DFT results

tetragonal MgMo2Au3 (P4/mmm, No. 123), on the lattice of MgMo2Rh3
functional: MS-B86bl
density of states within about 0.2 eV of the Fermi level: 0.667 states/eV per atom

trigonal Hf2TiS4Se2 (P3m1, No. 156)
functional: r²SCAN+D3(BJ)
volume: 22.3 Å³ per atom

trigonal BaGa2H2 (P-3m1, No. 164)
functional: LDA (VWN)
density of states within about 0.2 eV of the Fermi level: 0.052 states/eV per atom

tetragonal BaAgN2 (P4/mmm, No. 123)
functional: r²SCAN
formation energy: 0.61 eV per atom

cubic Pt3Al, -1.6% biaxial strain in the (110) plane
functional: PBEsol
density of states within about 0.2 eV of the Fermi level: 0.634 states/eV per atom
mean Fermi velocity: 3.918 10⁵ m/s
energy relative to the unstrained cell: 10.37 meV/atom
mean in-plane stress, positive in tension: -7.179 GPa

rhombohedral ScAlPAs (R3m, No. 160)
functional: PBEsol
elastic constant C13: 50.77 GPa
elastic constant C33: 116.5 GPa
elastic constant C44: 0.86 GPa
Poisson's ratio (Hill average): 0.438

tetragonal ordered MgS0.5Te0.5 (I-42d, No. 122), at 2 GPa
functional: HSE06
calculated smallest direct gap: 3.544 eV

Be3N2 (P63/mmc), +1.2% biaxial strain in the (0001) plane
functional: r²SCAN
calculated band gap: 4.07 eV
measured: Be3N2 (Ia-3): band gap = 3.8 eV (film, ellipsometry)

monoclinic ordered Rb0.5Cs0.25K0.25AgSe (C2/m, No. 12), on the lattice of Rb2CsKAg4Te4
functional: DSH
calculated smallest direct gap: 1.476 eV

tetragonal NbNiSi (P4/nmm, No. 129)
functional: SCAN
volume: 13.4 Å³ per atom

hexagonal Ta2NiAl3 (P6_3/mmc, No. 194)
functional: mBEEF
volume: 14.3 Å³ per atom

orthorhombic Ti3InO (Cmmm, No. 65)
functional: PBEsol
volume: 14.8 Å³ per atom